Ni4CoSi10 in I4/m
functional: PBEsol
volume per atom: 12.8 Å3/atom

Ni9PtFe2 in Cmmm
functional: MACE-MPA-0 (machine-learned potential)
volume per atom: 11.5 Å3/atom

tetragonal TiBaO3 in P4mm, uniaxial [100] strain of +1%
functional: PBE
volume per atom: 13.5 Å3/atom
experiment: unstrained TiBaO3 (P4mm): volume = 12.85 Å³/atom (diffraction)

RhFeSc in Imma, +3% (001) biaxial strain
functional: PET-OMat-S (machine-learned potential)
volume per atom: 16.0 Å3/atom

IrMoSiGe in Pmm2, under 9 GPa
functional: PET-OMAD-S (machine-learned potential)
volume per atom: 13.3 Å3/atom

MoNbS4 in P-6m2, under 0.5 GPa
functional: r2SCAN+D3(BJ)-ATM
volume per atom: 18.7 Å3/atom

VBiSe4 in Cm, under 1 GPa
functional: PBE+D3(BJ)
volume per atom: 22.6 Å3/atom

ZnSn5O6 in Pmm2, uniaxial [010] strain of -2%
functional: PET-OMat-S+D3(BJ) (machine-learned potential)
volume per atom: 17.1 Å3/atom

WLi4O4 in I4/m
functional: PBEsol
volume per atom: 10.3 Å3/atom

WMo2 in Fmmm, +2% biaxial strain in the (100) plane
functional: r2SCAN
volume per atom: 16.2 Å3/atom

Cr3B4 in Immm
functional: PET-MAD-S 1.6 (machine-learned potential)
volume per atom: 7.8 Å3/atom
experiment: volume = 8.20 Å³/atom (diffraction)

AlSc2N3 in C2/m
functional: PBE
volume per atom: 10.6 Å3/atom

TiZrBa2O6 in P4/mmm
functional: PET-OMat-S (machine-learned potential)
volume per atom: 14.1 Å3/atom

InGe in F-43m
functional: LDA
volume per atom: 27.4 Å3/atom

MgSiO3 in R32, +1.2% uniaxial strain along [1-100]
functional: MACE-MPA-0+D3(BJ) (machine-learned potential)
volume per atom: 8.8 Å3/atom
experiment: unstrained MgSiO3 (Pbca): volume = 10.39 Å³/atom (diffraction)

B11 AgZr in P4/nmm
functional: MEAM (force field)
volume per atom: 20.0 Å3/atom
experiment: volume = 19.85 Å³/atom (diffraction)

cattierite (CoS2), under 3 GPa
functional: PBEsol
volume per atom: 12.8 Å3/atom
experiment: CoS2 (Pa-3) at ambient pressure: volume = 14.16 Å³/atom (295 K, diffraction)

Sn2HfBa3O9 in P4/mmm, uniaxial [110] strain of -0.5%
functional: PET-MAD-S 1.6 (machine-learned potential)
volume per atom: 14.2 Å3/atom

Au2LiCs in P4/mmm, under 2 GPa
functional: MACE-MPA-0 (machine-learned potential)
volume per atom: 24.2 Å3/atom

AlOs2Nb in Fm-3m
functional: MACE-MPA-0 (machine-learned potential)
volume per atom: 15.0 Å3/atom

Pt3IrGe4 in Pm
functional: PET-OMat-S (machine-learned potential)
volume per atom: 16.6 Å3/atom

Fe3YCa2O8 in P4/mmm
functional: PBE+U
volume per atom: 12.5 Å3/atom

TiTaS2Se2 in C2/m, +0.75% (100) biaxial strain
functional: PBE+D3(BJ)
volume per atom: 19.9 Å3/atom

In2ZnSe4 in Aem2, -2.4% (001) biaxial strain
functional: PBEsol
volume per atom: 25.9 Å3/atom
experiment: unstrained In2ZnSe4 (I-4): volume = 26.60 Å³/atom (diffraction)